Simulation summary

crystal  symmetry  system  theory  remark  result  experiment
Pd2CuSn4  R-3m  -1.6% biaxial strain in the (10-10) plane  HSE12  -  computed energy band gap 0.00 eV  -
TlTeO₃F  P2₁/m, no. 11  -  r²SCAN  -  density ρ 6.461 g/cm3; ⟨dNN⟩ 1.997 Å; unit cell dimension a 4.522 Å; unit-cell parameter b 7.098 Å; lattice parameter c 6.471 Å; β (conventional cell) 99.05 °  -
Pt₃Ni₂Au  P4/mmm, no. 123  at 2.5 gigapascals  SevenNet-0 (machine-learned potential)  -  average volume per atom 14.5 Å^3/atom  -
Fe3Pd2  I4/mmm  -  rMS-RPBEl  -  computed energy band gap 0.00 eV  -
Li₅CuO₄  C2/m, no. 12  -1.5% (100) biaxial strain, out-of-plane dimension fixed  r²SCAN  -  min. optical phonon freq. at Γ (imag. as negative) 252.9 cm-1  -
ZnWO4  I41/a  -  HSE06  -  average volume per atom 11.7 Å^3/atom  ZnWO4 (P2/c): volume = 11.07 Å³/atom (293 K, diffraction)
LaCu2Zn3  P6/mmm  -  r²SCAN  -  bulk resistivity at room temperature 18.8 micro-ohm cm  -
Ti₂NbCu  Fm3̄m, no. 225  -  AM05  -  average volume per atom 15.2 Å^3/atom  -
BaMnSi  P4/nmm, no. 129  -  r²SCAN+D3(BJ)  -  magnetization M 1.22 μ_B/atom  -
ZrS₂  P6₃mc, no. 186  uniaxial strain ∥ [0001]: +2.4%  HSE06+D3  -  mean ε_trans -0.061 %  -
LuTiNO₂  I2₁2₁2₁, no. 24  -  TM  -  average volume per atom 11.3 Å^3/atom  -
PbZnSe₂  Pmn2₁, no. 31  -  LDA  doubtful: it includes the strain energy of another functional's geometry  formation enthalpy -0.47 eV per atom  -
WF5  C2/c  -  MS-PBEl  -  N(E) within ~0.4 eV of EF 0.555 states/eV per atom  -
HfW2C3  P-3m1  -  vdW-DF2  -  N(E) within ~0.2 eV of EF 0.462 states/eV per atom  -
TiTa₃Nb₂C₃  P3m1, no. 156  -  r²SCAN  -  average volume per atom 13.8 Å^3/atom  -
BiAuF₆  Fm3̄m, no. 225  -  r²SCAN  doubtful: a missing or small moment may come from starting with too little spin, or none  formation enthalpy -1.71 eV per atom  -
Nb₄AlGeC₂  P6̄m2, no. 187  -  PBEsol  -  bulk resistivity at room temperature 18.3 micro-ohm cm  -
SrMgCo₂Si₂  P3̄m1, no. 164  -  PBEsol  -  formation enthalpy -0.43 eV per atom  -
CaHfGa  P4/nmm, no. 129  -  HSE12s+SOC  -  computed energy band gap 0.00 eV  -
Sc₂SbBi  P6₃/mmc, no. 194  (0001) biaxial strain, ε = +0.5%  LDA  -  average volume per atom 24.9 Å^3/atom  -
LaRh₂ZnIn₂  Cccm, no. 66  -  HSE06  -  computed energy band gap 0.00 eV  -
Cu₂GeSTe₂  Imm2, no. 44  -  PBEsol  without LO-TO splitting  ω_max(Γ) 303 cm-1  -
Mg₂GeO₄  Fd3̄m, no. 227  (001) biaxial strain, ε = -1%  r²SCAN  -  density ρ 4.439 g/cm3; ⟨dNN⟩ 1.854 Å; distance from germanium to the closest atom in its first coordination shell 1.777 Å; maximum distance from Ge to its first-shell neighbors 1.777 Å; strain perpendicular to the (001) plane 0.805 %  unstrained Mg2GeO4 (spinel, Fd-3m): density = 4.389 g/cm³ (single crystal, 298 K)
rutile GeO₂  P4₂/mnm, no. 136  uniaxial strain ∥ [001]: +0.8%  HSE06  -  computed energy band gap 3.60 eV  unstrained GeO2 (rutile, P42/mnm): band gap = 4.6 eV (single crystal, spectroscopic ellipsometry)
GaAl₄PAs₄  Imm2, no. 44  -  LDA  -  computed Eg (direct) 1.536 eV  -
Ba₂CaSb₂  P3̄m1, no. 164  -  HSE12s  -  computed Eg (direct) 0.983 eV  -
Mo₆PtGa  Pm3̄, no. 200  -  OFR2  doubtful  N(E) within ~0.2 eV of EF 0.689 states/eV per atom  -
Ag₅Sn  P2/m, no. 10  -  SCAN+rVV10  -  average volume per atom 17.9 Å^3/atom  -
MnCo  Pmma, no. 51  -  PBEsol  -  density ρ 9.388 g/cm3; ⟨dNN⟩ 2.404 Å; unit cell dimension a 3.892 Å; unit-cell parameter b 2.425 Å; lattice parameter c 4.268 Å; avg. NN distance at the Co site (12 neighbors) 2.424 Å  -
Ca2Ag  I4/mcm  -  HSE06  -  c33 44.57 GPa; c44 12.09 GPa; Hill-averaged Poisson ratio 0.284; aggregate compressional wave velocity VP 3.764 km s⁻¹; polycrystalline transverse sound velocity 2.066 km s⁻¹; Debye temperature from elastic wave velocities 215.6 K  -
PbZnSSe  P6₃mc, no. 186  -  r²SCAN  -  electron effective mass m* 0.99 m_e  -
InSbS  P2₁/m, no. 11  -  r²SCAN  -  formation enthalpy -0.49 eV per atom  -